Task: estimate the hybrid DFT (HSE06) result for 2H-AgCoO2 ((0001) biaxial strain, ε∥ = +2.25%, ε⊥ = 0) (remark: doubtful: the step to a band edge, which was taken from another method's bands, may not hold here).
Answer: computed Eg (direct) 2.989 eV

Task: estimate the rev-vdW-DF2 result for monoclinic SnPtS2Se2 (P2/m).
Answer: orientationally averaged effective hole mass (harmonic average) 0.251 mₑ

Q: What does BLYP+U give for rhombohedral Li2CoMn3O8 (R3m) (+1% equibiaxial strain in (0001))?
A: The largest atomic spin magnetic moment is 2.995 μ_B.

Task: estimate the PBE+D3(BJ) result for trigonal GeSSe (P3m1).
Answer: E_form -0.24 eV atom⁻¹

Q: What does PBEsol+D3(BJ) give for Cd5MgS5Se (P31m)?
A: The orientationally averaged effective hole mass (harmonic average) is 0.377 mₑ.

Q: What does PET-MAD-S 1.6 (machine-learned potential) give for cubic MoRu2 (Fd-3m)?
A: The E_form is 0.34 eV atom⁻¹.

Experiment gives Nb2O5 (B, C2/c) a refractive index of 2.64 (at 632.8 nm).
Q: What does DFT (PBEsol) give for orthorhombic Nb2O5 (Pbam)?
A: The softest optical mode frequency at q = 0 (negative if unstable) is 54.95 cm⁻¹, the ε∞ (isotropic average) is 4.427 and the zero-frequency electronic refractive index (directional average) is 2.104.

Task: estimate the PBE+D3(BJ) result for trigonal ordered WS1.25Se0.75 (P3m1) (-0.5% equibiaxial strain in (0001)).
Answer: orientationally averaged effective hole mass (harmonic average) 0.860 mₑ, E_strain 0.989 meV per atom and average in-plane normal stress (+ tensile, − compressive) -1.474 GPa

Q: What does PBEsol+U give for tetragonal BaCaCr2O6 (P4/mmm) (ferromagnetic)?
A: The N(E) within ~0.2 eV of EF is 0.500 states/eV per atom, the degree of spin polarisation around EF is 99.88 % and the largest atomic spin magnetic moment is 2.158 μ_B.

When unstrained SrTiO3 (Pm-3m) is measured, the volume is 11.91 Å³/atom (diffraction).
Task: estimate the PET-OMat-S (machine-learned potential) result for tausonite (SrTiO3) (+1% [001] uniaxial strain).
Answer: cell volume per atom 12.3 Å^3/atom

Experiment gives Ti (P63/mmc) a Poisson's ratio of 0.34 (>99% purity), a longitudinal speed of sound of 6260 m/s, or 6.26 km/s (293 K) and a transverse speed of sound of 3125 m/s, or 3.125 km/s (298 K). Experiment gives Ti (phase not stated) a Debye temperature of 420 K (low temperature limit).
Task: estimate the DFT (PBE) result for fcc Ti.
Answer: C44 59.64 GPa, ν_VRH 0.348, longitudinal sound speed in the polycrystalline material 5.892 km s⁻¹, transverse elastic wave velocity in the polycrystal 2.845 km s⁻¹ and elastic-constant Debye temperature TD 368.1 K

Q: What does PET-OMat-S (machine-learned potential) give for tetragonal CuAl2 (I4/mmm)?
A: The C11 is 143.1 GPa, the C12 is 97.68 GPa, the C13 is 60.57 GPa, the C33 is 171.4 GPa and the C44 is -6.08 GPa.

Task: estimate the optB88-vdW result for hexagonal PtCoSi (P6_3/mmc).
Answer: computed band gap 0.00 eV

Task: estimate the RPBE result for rhombohedral Pb2ZrHfO6 (R3m) (remark: doubtful).
Answer: orientationally averaged effective hole mass (harmonic average) 1.843 mₑ

Task: estimate the rev-vdW-DF2 result for monoclinic SnMgO2 (Cm).
Answer: E_form -2.02 eV atom⁻¹

Task: estimate the DFT (LDA) result for cubic Pb2SnTiO6 (Fm-3m).
Answer: E_form -2.15 eV atom⁻¹

Task: estimate the DFT (PBE) result for monoclinic In2GeSiO7 (Cm).
Answer: cell volume per atom 13.0 Å^3/atom

Task: estimate the DFT (PBEsol) result for tetragonal PtGe3Se3Te (P4/mmm).
Answer: E_form -0.15 eV atom⁻¹

Task: estimate the MACE-MPA-0 (machine-learned potential) result for rhombohedral Sc2InHf2N5 (R-3m).
Answer: compression modulus 141 GPa

Q: What does DFT (r2SCAN) give for HfSiO4 (P-421m)?
A: The orientationally averaged effective hole mass (harmonic average) is 2.142 mₑ.

Task: estimate the rSCAN result for rock-salt GaAs.
Answer: N(E) within ~0.2 eV of EF 0.531 states/eV per atom, mean Fermi speed 9.256 10⁵ m/s and ΔE relative to the ZB phase 424.6 meV per atom

Q: What does B3LYP give for trigonal Al3P2As (P3m1)?
A: The computed Eg (direct) is 3.719 eV.

Task: estimate the DFT (PBEsol) result for monoclinic CoPtSi2 (P2_1) (+1.5% equibiaxial strain in (010)).
Answer: unit-cell edge length a 4.627 Å, cell length b 4.559 Å, c-axis length 4.795 Å, mass per unit volume 10.19 g/cc, average nearest-neighbour interatomic distance 2.365 Å and minimum distance from Si to its nearest neighbors 2.326 Å

When unstrained Fe0.5Cu0.5 (alloy, Fm-3m) is measured, the ordered moment is 2.35 μB (for Fe, low-temperature saturation magnetization).
Q: What does SCAN give for hexagonal CuFe (P-6m2) (cell parameters taken from NiFe)?
A: The N(E) within ~0.2 eV of EF is 0.595 states/eV per atom, the mean Fermi speed is 4.502 10⁵ m/s, the degree of spin polarisation around EF is -48.45 % and the largest atomic spin magnetic moment is 2.698 μ_B.